Within PBE+D3(BJ), a 2D sheet of Hf₃ZrSSe₇ [Cm] (1 layer) is found to have an average nearest-neighbor distance of 2.642 Å, a distance between the outermost atomic planes of 3.230 Å, a lattice constant a of 3.731 Å and a b-axis lattice constant of 12.88 Å.
A 2D sheet of BiSb₃Se₂Te₄ [Cm] (2 layers) was studied in PBE+D4 (remark: doubtful), where its EA equals 4.4 eV.
the (112̄0) SnSi₂CGe₂ surface [P3m1] (3.8 Å film) was studied in DFT (r2SCAN), where its VBM depth below vacuum equals 5.1 eV.
A Te_Nb× center in Nb₃Te₄ [P6₃/m] (28-atom cell, Nb-rich) was studied in DFT-PBEsol, where its energy of formation equals 3.1 eV.
An Ag_Cu center in chalcopyrite copper indium disulfide [I4̄2d] (1 in 8) was studied in RPBE (remark: doubtful: it includes the strain energy of another functional's geometry), where its energy of substitution equals 0.3 eV.
A Vac_Se× center in Hg₂SSe [P3m1] (36-atom cell) was studied in PBE+D3, where its calculated gap between the highest occupied and lowest unoccupied levels equals 0.000 eV.
the (110) CsCl-type VMn surface (10.2 Å film) was studied in DFT (LDA) (remark: doubtful), where its calculated VBM–CBM gap equals 0.0 eV.
Within DFT (LDA), IrCo₃ [P6̄m2] is found to have a DOS near E_F (about ±0.4 eV) of 1.252 states/eV per atom, a DOS spin polarization near E_F of -6.64 % and a maximum local spin moment of 1.611 μB.
the (112̄0) PbSnSSe surface [R3m] (12.6 Å film) was studied in DFT-PBEsol, where its γ_surf equals 0.3 J m-2.
rhombohedral bismuth iron oxide was studied in r2SCAN+rVV10, where its maximum local spin moment equals 3.746 μB. Measurements on it find an ordered moment of 3.8 μB (for Fe, approximate).
B4N2PAs [P3m1] was studied in DFT-PBE (remark: without LO-TO splitting), where its highest Γ-point phonon frequency equals 962 cm-1.
Within hybrid DFT (HSE06), a sheet of In3Ga3S3TeSe2 is found to have a calculated VBM–CBM gap of 2.9 eV.
Within revPBE, In substituting for Sn (site 2 of 2) in SnGeSi3 [R3m] (1 in 6) (remark: doubtful: it includes the strain energy of another functional's geometry) is found to have an energy of substitution of 0.4 eV.
the (101̄0) AuCuSn₂ surface [P3̄m1] (3.7 Å film) was studied in DFT-PBE, where its DOS near E_F (about ±0.2 eV) equals 0.568 states/eV per atom.
Within DFT (LDA), InGaAl₁₀N₆P₆ [P1] is found to have a calculated VBM–CBM gap of 0.0 eV.
Pb substituting for In (next to 1 As and 3 P) in In6SbAs2P3 [P31m] (16.7% Pb) was studied in DFT (r2SCAN), where its lattice constant a equals 7.529 Å, its lattice parameter c equals 7.137 Å, its ⟨d⟩ from the doped site to its 4 NNs equals 2.811 Å and its relative change in volume per atom equals 3.921 %.
L12 PtAu₃ [Pm3̄m] was studied in SevenNet-l3i5 (machine-learned potential), where its bulk modulus B_0 equals 171 GPa.
In substituting for Sn (next to 1 S and 5 Se) in a sheet of Sn2PtSSe5 (16.7% In) was studied in DFT-PBE, where its calculated largest gap near E_F equals 0.969 eV and its calculated gap between the highest occupied and lowest unoccupied levels equals 0.000 eV.
The (010) surface of Li3Zn2SbO6 [C2/m] (4.6 Å film) was studied in PBE0@PBE, where its calculated lowest direct bandgap equals 4.529 eV.
Within DFT-PBEsol, NiAs-type PtSn [P63/mmc] is found to have an atomic volume of 20 Å³ per atom. As measured, PtSn (P63/mmc) has a volume of 19.91 Å³/atom (diffraction).
Within DFT (r2SCAN), the (101̄0) facet of breithauptite (nickel monoantimonide) [P6₃/mmc] (13.6 Å film) (remark: doubtful: it includes the strain energy of another functional's geometry) is found to have a γ_surf of 0.9 J m-2.
the (110) cadmium tin diphosphide chalcopyrite surface (4.2 Å film) was studied in DFT (r2SCAN), where its average nearest-neighbor distance equals 2.454 Å, its film thickness measured between the outermost atomic centers equals 2.965 Å and its shortest nearest-neighbor distance equals 2.425 Å.
Within DFT-PBEsol, a Bi_Mo center in 2H-molybdenum(IV) selenide (1 in 8) (remark: doubtful: it includes the strain energy of another functional's geometry) is found to have an energy of substitution of 5.3 eV.
Within DFT-PBE, the (110) surface of LiMgAs [F-43m] (8.8 Å film) is found to have a γ_surf of 0.6 J m-2.